Calculated properties

compound & symmetry & case & theory & remark & highest zone-center phonon frequency [cm-1] & expt. \\
\hline
NiZnTe & #216 & - & PET-OMat-S (machine-learned potential) & without LO-TO splitting & 157 & - \\
PdAu2In & #119 & - & PET-OMAD-S (machine-learned potential) & without LO-TO splitting & 159 & - \\
Ag2CdGeS4 & #82 & - & PBEsol & without LO-TO splitting & 357 & - \\
B4P3Sb & P3m1 & +0.5% uniaxial strain along [1-100] & r²SCAN & without LO-TO splitting & 797 & - \\
InGaAsSb & #160 & - & PBEsol & without LO-TO splitting & 243 & - \\
PoO2 & #225 & +2% biaxial strain parallel to (001) & SOGGA & without LO-TO splitting & 460 & - \\
CaCdSi2N4 & #82 & - & r2SCAN+D4 & without LO-TO splitting & 937 & - \\
Sr3Sc2O6 & #139 & -1.2% biaxial strain parallel to (001) & r²SCAN & without LO-TO splitting & 673 & - \\
ordered Mg0.5Zn0.5O & #160 & under 4 GPa & PBEsol & without LO-TO splitting & 560 & - \\
Cs2Na2HgAs2 & #166 & - & BLYP+D3(BJ) & without LO-TO splitting & 232 & - \\
Y6InBiO2 & #225 & uniaxial strain ∥ [110]: +1%, transverse dimensions constant & PET-OMAD-S (machine-learned potential) & without LO-TO splitting & 413 & - \\
Ag2CdI4 & #121 & +2.4% biaxial strain parallel to (100) & r²SCAN & without LO-TO splitting & 139 & - \\
LaMgPtGe2 & #119 & - & PBEsol & without LO-TO splitting & 301 & - \\
Mg2Cd2SeTe3 & #38 & - & PBEsol & without LO-TO splitting & 273 & - \\
Ru2AlSi & #225 & uniaxial strain ∥ [110]: +1% & PET-OMat-S (machine-learned potential) & without LO-TO splitting & 345 & - \\
alpha-V2O5 & - & +1.5% biaxial strain parallel to (100) & r2SCAN+D3(BJ) & without LO-TO splitting & 1049 & unstrained V2O5 (Pmmn): highest zone-centre phonon = 992 cm⁻¹ (Raman spectroscopy) \\